With r2SCAN meta-GGA, we obtain for orthorhombic RuMo2Nb3 (Cmmm) a volume per atom of 16 Å3/atom.
Calculations on a (010)-oriented surface of orthorhombic Ni5Si (Pmmn) (10.9 Å film) with MS-PBEl yield a magnetization M of 0.4 μ_B/atom.
As measured, BiSeBr (Pnma) has a smallest direct gap of 1.54 eV (film, room-temperature photoluminescence peak). Calculations on a free-standing 2D crystal of trigonal BiSeBr (P3m1) (1 layer) with sX-LDA yield a calculated direct gap E_g,dir of 2.322 eV and a directionally averaged hole effective mass (harmonic mean) of 0.886 m_0.
Calculations on a neutral As vacancy in zircon-type ScAsO4 (I41/amd) (36-atom cell, from the pure elements) with MACE-MPA-0 (machine-learned potential) yield a defect formation energy of 7.5 eV.
Calculations on a (001)-cut slab of Al2NiSc (about 13 Å thick) with HSE06 hybrid DFT yield a WF of 4.0 eV.
Calculations on the (001) surface of BaCuSe2 (P4/nmm) (9.4 Å film) with HSE06 hybrid DFT yield a near-Fermi-level density of states (DOS, window half-width ≈ 0.2 eV) of 0.263 states/eV per atom.
With HSE06 hybrid DFT, we obtain for a (100)-oriented surface of monoclinic NiPd2Pt2Fe4 (C2/m) (21.5 Å film) a calculated electronic band gap of 0.0 eV.
With DFT (PBEsol), we obtain for trigonal AlCoRh2 (P3m1) a near-Fermi-level density of states (DOS, window half-width ≈ 0.2 eV) of 1.060 states/eV per atom, a ⟨v_F⟩ of 2.834 10⁵ m/s, a spin polarization near the Fermi level of 6.93 %, a Voigt–Reuss–Hill shear modulus of 116.9 GPa, a Young's modulus (Voigt–Reuss–Hill average) of 298.0 GPa and a second-order elastic constant C11 of 397.5 GPa.
With WC, we obtain for Ga on the Zn site in monoclinic PtZnLa2O6 (C2/m) (1 in 4) (remark: doubtful: the moment doesn't fit the electron count, so bands are partly filled on this k-mesh) a total magnetic moment per cell of 0.553 Bohr magnetons and a max. atomic spin moment m_s of 0.137 Bohr magnetons.
Calculations on triclinic In2Ag3Sb2 (P-1) with r2SCAN meta-GGA yield an average nearest-neighbour interatomic distance of 2.813 Å and an average distance d_avg from Ag to the 7 nearest atoms of 2.887 Å.
With r2SCAN meta-GGA, we obtain for hexagonal PbPd6ScGe (P-6) a calculated electronic band gap of 0.0 eV.
Calculations on neutral antisite Al on the Fe sublattice in trigonal AlFeF6 (P-31c) (48-atom cell, from the pure elements) with HSE06 hybrid DFT yield a defect formation energy of -3.9 eV.
With HSE06 hybrid DFT, we obtain for a (100)-oriented surface of orthorhombic Tl2RbF7 (Cmmm) (3.4 Å film) an average nearest-neighbour interatomic distance of 2.221 Å, a film thickness (nucleus to nucleus) of 2.860 Å and a shortest nearest-neighbor distance of 2.059 Å.
With SCAN+rVV10, we obtain for orthorhombic Au2SrSiSe4 (I222) a directionally averaged hole effective mass (harmonic mean) of 0.561 m_0.
With DFT (PBEsol), we obtain for W on the Nb site in trigonal GaNbF6 (P312) (1 in 6) (remark: doubtful) a substitution energy of 3.7 eV.
With r2SCAN meta-GGA, we obtain for In substituting for Ta in Ta2AlC MAX phase (P63/mmc) (1 in 16) a near-Fermi-level density of states (DOS, window half-width ≈ 0.4 eV) of 0.281 states/eV per atom.
With PET-MAD-S 1.6 (machine-learned potential), we obtain for Pb on the P site in monoclinic InNaP (C2/m) (1 in 12) a substitution energy of 1.2 eV.
With BEEF-vdW, we obtain for neutral antisite In on the Pd sublattice (site 1 of 2) in monoclinic In6Pd6Ca (C2/m) (26-atom cell) a near-Fermi-level density of states (DOS, window half-width ≈ 0.4 eV) of 0.442 states/eV per atom.
Calculations on Bi on the Si site in tetragonal Hf3Si2 (P4/mbm) (1 in 12) with HSE03 yield a near-Fermi-level density of states (DOS, window half-width ≈ 0.4 eV) of 0.520 states/eV per atom.
With HSE06 hybrid DFT, we obtain for Cu on the Pt site (site 2 of 2) in TiAl3-type Pt3V (1 in 24) a near-Fermi-level density of states (DOS, window half-width ≈ 0.4 eV) of 0.512 states/eV per atom, a spin polarization near the Fermi level of 29.04 %, a total magnetic moment per cell of 9.823 Bohr magnetons and a max. atomic spin moment m_s of 1.889 Bohr magnetons.
With r2SCAN meta-GGA, we obtain for a (11-20)-oriented surface of trigonal VNb2TaN4 (P3m1) (4.3 Å film) (remark: doubtful: the cells may be in different spin or electronic states, so their differences needn't come from the stated change) a surface energy γ of 3.2 J/m2.
Calculations on a (11-20)-oriented surface of trigonal Cu3Ni2Pt (P3m1) (7.8 Å film) with EAM (force field) yield a surface energy γ of 2.1 J/m2.
Calculations on tetragonal W4Ta3 (I4/mmm) with EAM (force field) (remark: without LO-TO splitting) yield a top zone-centre optical mode of 176 cm^-1.
Calculations on a neutral H interstitial in trigonal Cd2MgSe2Te (P3m1) (24-atom cell) with HSE06 hybrid DFT yield a calculated maximum gap around the Fermi energy of 1.020 eV and a calculated energy gap between occupied and unoccupied states of 0.000 eV.